DFT results

Q: What does r²SCAN give for CaSi₂B₂O₈ (space group Pnma, no. 62) (crystal structure from r2SCAN with D4 dispersion) (remark: of the electrons alone, at long wavelengths)?
A: The refractive index n is 1.65 and the refractive index anisotropy (Δn) is 0.00448.
Measurements on CaSi2B2O8 (Pnma) find a refractive index of 1.633 (danburite, at 589 nm) and a size of the birefringence of 0.006 (danburite, single crystal, at 589 nm, approximate, yellow natural gem).

Q: What does GGA-PBEsol give for SrGa₂O₄ (strontium gallate) (space group P2₁/c, no. 14) (remark: of the electrons alone, at long wavelengths)?
A: The refractive index n is 1.86 and the refractive index anisotropy (Δn) is 0.0443.

Q: What does GGA-PBEsol give for rock-salt PbTe (space group Fm-3m) (on the r2SCAN+rVV10 structure) (remark: on the structure from r²SCAN+rVV10, of the electrons alone, at long wavelengths)?
A: The refractive index n is 5.41 and the refractive index anisotropy (Δn) is 0.000.
Experimentally, PbTe (Fm-3m) has a refractive index of 5.5 (at 10600 nm, 298 K).

Task: estimate the r2SCANh result for zincblende copper(I) iodide (remark: of the electrons alone, at long wavelengths).
Answer: refractive index n 2.27 and refractive index anisotropy (Δn) 0.000
In the lab, it shows a refractive index of 2.346 (at 589.3 nm).

Q: What does GGA-PBEsol give for natisite-type Li₂TiGeO₅ (remark: of the electrons alone, at long wavelengths)?
A: The refractive index n is 1.94 and the refractive index anisotropy (Δn) is 0.0905.

Q: What does GGA-PBEsol give for cubic BAs (space group F-43m) (remark: of the electrons alone, at long wavelengths)?
A: The refractive index n is 3.14 and the refractive index anisotropy (Δn) is 0.000.
In the lab, it shows a refractive index of 3.04 (zincblende, at 908 nm).

Q: What does B3LYP give for gamma-silver iodide (remark: of the electrons alone, at long wavelengths)?
A: The refractive index n is 2.04 and the refractive index anisotropy (Δn) is 0.000.
Measurements on it find a refractive index of 2.22 (sphalerite, at 589 nm). Measurements on AgI (iodyrite, P63mc) find a size of the birefringence of 0.01 (single crystal, at 589 nm).

Task: estimate the r2SCAN with independent particles and r2SCAN's gap, at 589 nm result for rock-salt CaS (space group Fm-3m) (on the r2SCAN structure).
Answer: refractive index n 2.31 and refractive index anisotropy (Δn) 0.000

Q: What does revPBE give for alpha-bismuth tantalate (remark: of the electrons alone, at long wavelengths)?
A: The refractive index n is 2.37 and the refractive index anisotropy (Δn) is 0.0636.

Task: estimate the B3LYP result for zinc-blende InP (space group F-43m) (remark: of the electrons alone, at long wavelengths).
Answer: refractive index n 3.14 and refractive index anisotropy (Δn) 0.000
In the lab, it shows a refractive index of 3.1 (approximate).

Q: What does LDA give for ZnTe (zinc telluride) (remark: of the electrons alone, at long wavelengths)?
A: The refractive index n is 3.02 and the refractive index anisotropy (Δn) is 0.000.
Experiment gives it a refractive index of 2.8 (zincblende, at 1030 nm).

Task: estimate the r²SCAN result for antifluorite magnesium stannide (space group Fm3̄m, no. 225) (remark: of the electrons alone, at long wavelengths).
Answer: refractive index n 3.83
Experiment gives it a refractive index of 4.2 (at 550 nm, approximate value).

Q: What does r²SCAN give for Ca₃Al₂Si₃O₁₂ (space group Ia3̄d, no. 230) (remark: of the electrons alone, at long wavelengths)?
A: The refractive index n is 1.75 and the refractive index anisotropy (Δn) is 0.000.
As measured, it has a refractive index of 1.734 (at 589 nm).

Task: estimate the B3LYP result for melilite-type dicalcium magnesium disilicate (remark: of the electrons alone, at long wavelengths).
Answer: refractive index n 1.62 and refractive index anisotropy (Δn) 0.0104
In the lab, it shows a refractive index of 1.63 (akermanite, at 589 nm, single value for birefringent crystal) and a size of the birefringence of 0.008 (åkermanite).

Q: What does LDA give for rock-salt NaF (space group Fm-3m) (remark: of the electrons alone, at long wavelengths)?
A: The refractive index n is 1.39 and the refractive index anisotropy (Δn) is 0.000.
Experimentally, NaF (Fm-3m) has a refractive index of 1.3258 (NaCl structure, at 589 nm, 298 K).

Q: What does r²SCAN give for rocksalt strontium sulfide (space group Fm3̄m, no. 225) (after r2SCAN+rVV10 structural relaxation) (remark: of the electrons alone, at long wavelengths)?
A: The refractive index n is 2.07 and the refractive index anisotropy (Δn) is 0.000.
Experiment gives it a refractive index of 2.107 (at 589 nm, tabulated sodium D-line value).

Q: What does r2SCAN with spin-orbit coupling, by independent particles and with the shift to HSE06's gap, at long wavelengths give for α-lithium iodate (based on the r2SCAN crystal structure)?
A: The refractive index n is 1.92 and the refractive index anisotropy (Δn) is 0.212.
Measurements on LiIO3 (P63) find a refractive index of 1.86 (single crystal) and a size of the birefringence of 0.1406 (α, single crystal, at 1060 nm).

Q: What does r²SCAN give for cubic sodium chlorate (crystal structure from r2SCAN with D4 dispersion) (remark: of the electrons alone, at long wavelengths)?
A: The refractive index n is 1.53 and the refractive index anisotropy (Δn) is 0.000.
Measurements on NaClO3 (P213) find a refractive index of 1.5151 (G0_3, at 589 nm).

Q: What does PBE+U give for Ag₂Mo₂O₇ (silver dimolybdate) (space group P1̄, no. 2) (remark: it relaxed far from the starting structure; of the electrons alone, at long wavelengths)?
A: The refractive index n is 2.38 and the refractive index anisotropy (Δn) is 0.328.

Q: What does r2SCAN0 give for Ba2YTaO6 (space group Fm-3m) (remark: of the electrons alone, at long wavelengths)?
A: The refractive index n is 1.97 and the refractive index anisotropy (Δn) is 0.000.

Task: estimate the HSE06+D3 result for KTP-type potassium titanyl arsenate (remark: of the electrons alone, at long wavelengths).
Answer: refractive index n 1.80 and refractive index anisotropy (Δn) 0.0990
Experimentally, it has a size of the birefringence of 0.0863 (at 1064 nm).

Task: estimate the r²SCAN result for LiMgPO₄ (lithium magnesium phosphate) (space group Pnma, no. 62) (crystal structure from r2SCAN with D4 dispersion) (remark: of the electrons alone, at long wavelengths).
Answer: refractive index n 1.61 and refractive index anisotropy (Δn) 0.0185

Q: What does GGA-PBEsol give for green phase Y211 (remark: of the electrons alone, at long wavelengths)?
A: The refractive index n is 2.62 and the refractive index anisotropy (Δn) is 0.580.

Task: estimate the HSE06+D3 result for delafossite copper aluminum oxide (space group R3̄m, no. 166) (remark: of the electrons alone, at long wavelengths).
Answer: refractive index n 2.15 and refractive index anisotropy (Δn) 0.279